{"compound": "beta-GaSe", "space_group": "P63/mmc, #194", "system": "-1% biaxial strain in the (10-10) plane", "method": "rVV10", "volume [Å³ per atom]": 25.3, "expt.": "unstrained GaSe (P63/mmc): volume 24.24 Å³/atom (diffraction)"}
{"compound": "hexagonal ScSeH", "space_group": "P-6m2, #187", "method": "GGA-PBEsol", "remark": "doubtful", "mean electronic relative permittivity": 14.28, "long-wavelength refractive index (mean over directions)": 3.780}
{"compound": "tetragonal BaRh2As2", "space_group": "I4/mmm, #139", "system": "on the lattice of BaRh2P2", "method": "TM", "density of states within about 0.2 eV of the Fermi level [states/eV per atom]": 0.517}
{"compound": "tetragonal RuAl3", "space_group": "P42/mnm, #136", "method": "GGA-PBEsol", "volume [Å³ per atom]": 17.2}
{"compound": "monoclinic Pb3CdTe4", "space_group": "C2/m, #12", "method": "PET-OMAD-S (machine-learned potential)", "remark": "without LO-TO splitting", "highest zone-center phonon frequency [cm⁻¹]": 111}
{"compound": "Sc2AgC", "space_group": "R-3m", "method": "r2SCAN+SOC", "calculated band gap [eV]": 0.00}
{"compound": "tetragonal VW2", "space_group": "I4/mmm, #139", "system": "+4.5% shear strain between [001] and [110]", "method": "optB88-vdW", "lowest optical phonon at the zone centre (negative if imaginary) [cm⁻¹]": 157.4}
{"compound": "monoclinic In5PBi2Sb2", "space_group": "C2/m, #12", "method": "GGA-PBEsol", "remark": "without LO-TO splitting", "highest zone-center phonon frequency [cm⁻¹]": 216}
{"compound": "MgHfF6", "space_group": "Fm-3m", "method": "GGA-PBEsol", "volume [Å³ per atom]": 15.8}
{"compound": "tetragonal LaCo2B2", "space_group": "I4/mmm, #139", "system": "-2% biaxial strain in the (001) plane", "method": "PBEsol+DMFT", "largest lasting moment of a d shell in the paramagnet [μB]": 0.074, "largest instantaneous moment of a d shell [μB]": 1.413, "mass enhancement of the quasiparticles": 1.155}
{"compound": "cubic perovskite BaSiO3", "method": "HSE", "remark": "doubtful", "hole mass (harmonic mean over directions) [m_e]": 0.643}
{"compound": "orthorhombic Au3In", "space_group": "Pmmn, #59", "method": "rMS-RPBEl", "volume [Å³ per atom]": 18.1, "expt.": "volume 17.98 Å³/atom (diffraction)"}